half-Heusler LuNiSb (F$\bar{4}$3m, #216); DFT-PBEsol; density 9.983 g/cm³; mean distance to the nearest neighbour 2.678 Å; lattice constant a 6.184 Å; mean distance from the Lu site to its 4 nearest neighbours 2.678 Å [measured: a = 6.219 Å (diffraction)]
potassium hexachlorotantalate(IV) (Fm$\bar{3}$m, #225), +2% uniaxial strain along [110]; DFT-r2SCAN; density 3.232 g/cm³; mean distance to the nearest neighbour 2.643 Å; shortest distance from K to its first shell of neighbours 3.484 Å; longest distance from K to its first shell of neighbours 3.560 Å; mean transverse strain -0.556 % [measured: unstrained K2TaCl6 (phase not stated): density 3.017 g/cm³]
TaSnS4 (P-6m2); PBE+D3(BJ); density 5.832 g/cm³; mean distance to the nearest neighbour 2.535 Å; lattice constant a 3.431 Å; lattice constant c 11.95 Å; mean distance from the Sn site to its 6 nearest neighbours 2.570 Å
h-scandium nitride, started as wurtzite; DFT-PBEsol; density 3.709 g/cm³; mean distance to the nearest neighbour 2.134 Å; lattice constant a 3.697 Å; lattice constant c 4.461 Å; shortest distance from Sc to another atom 2.134 Å [measured: ScN (phase not stated): density 4.21 g/cm³ (theoretical density, cubic)]
MnCdZn$_{2}$O$_{4}$ (P3m1, #156); DFT-PBE; density 5.458 g/cm³; mean distance to the nearest neighbour 2.033 Å; lattice constant a 3.391 Å; lattice constant c 11.06 Å; mean distance from the Mn site to its 4 nearest neighbours 2.043 Å
InAlAsP (Pmn2$_{1}$, #31); DFT-PBEsol; density 4.274 g/cm³; mean distance to the nearest neighbour 2.428 Å; lattice constant a 4.090 Å; lattice constant b 8.151 Å; lattice constant c 5.773 Å; mean distance from the Al site to its 4 nearest neighbours 2.441 Å
PdNi (Pm$\bar{3}$m, #221); DFT-PBE; density 10.31 g/cm³; mean distance to the nearest neighbour 2.585 Å; lattice constant a 2.984 Å; shortest distance from Pd to another atom 2.585 Å
SnPdS$_{2}$ (Imma, #74); DFT-r2SCAN; density 5.484 g/cm³; mean distance to the nearest neighbour 2.429 Å; lattice constant a 6.346 Å; lattice constant b 11.36 Å; lattice constant c 4.858 Å; mean distance from the Sn site to its 4 nearest neighbours 2.727 Å
Sn$_{2}$SSe (Pmm2, #25); DFT-PBE; density 5.388 g/cm³; mean distance to the nearest neighbour 2.859 Å; lattice constant a 4.194 Å; lattice constant b 5.971 Å; lattice constant c 4.289 Å; mean distance from the Sn site to its 6 nearest neighbours 3.000 Å
tetragonal tungsten trioxide (P4/nmm, #129); DFT-r2SCAN; density 6.869 g/cm³; mean distance to the nearest neighbour 1.829 Å; lattice constant a 5.327 Å; lattice constant c 3.950 Å; shortest distance from W to another atom 1.757 Å [measured: a = 5.25, c = 3.915 Å (α (tetragonal), phase stable 720 to 900 C); WO3 (P21/c): density 7.16 g/cm³ (crystalline, approximate)]
In$_{4}$Ga$_{3}$As$_{7}$ (R3m, #160), R3m order with 43% unlike pairs; DFT-PBE; density 5.210 g/cm³; mean distance to the nearest neighbour 2.559 Å; lattice constant a 4.249 Å; lattice constant c 72.95 Å
Ba$_{2}$ScSbO$_{6}$ (P4/mmm, #123); DFT-PBEsol; density 6.455 g/cm³; mean distance to the nearest neighbour 2.164 Å; lattice constant a 4.105 Å; lattice constant c 8.205 Å; mean distance from the Sc site to its 6 nearest neighbours 2.092 Å [measured: Ba2ScSbO6 (tetragonal): density 6.54 g/cm³]
SnSi$_{3}$ (R$\bar{3}$m, #166); DFT-PBE; density 3.513 g/cm³; mean distance to the nearest neighbour 2.430 Å; lattice constant a 4.070 Å; lattice constant c 40.12 Å; mean distance from the Sn site to its 4 nearest neighbours 2.567 Å
Ga$_{2}$AlP$_{2}$Sb (P3m1, #156); DFT-PBEsol; density 4.238 g/cm³; mean distance to the nearest neighbour 2.403 Å; lattice constant a 4.012 Å; lattice constant c 9.845 Å; mean distance from the P site to its 4 nearest neighbours 2.408 Å
tin dioxide (I$\bar{4}$, #82); DFT-PBE; density 3.462 g/cm³; mean distance to the nearest neighbour 1.964 Å; lattice constant a 9.989 Å; lattice constant c 5.796 Å; mean distance from the Sn site to its 4 nearest neighbours 1.965 Å [measured: SnO2 (rutile, P42/mnm): density 6.85 g/cm³]
FeCoNi$_{2}$ (Pmm2, #25); DFT-PBEsol; density 9.037 g/cm³; mean distance to the nearest neighbour 2.456 Å; lattice constant a 3.483 Å; lattice constant b 3.511 Å; lattice constant c 10.47 Å; mean distance from the Co site to its 12 nearest neighbours 2.470 Å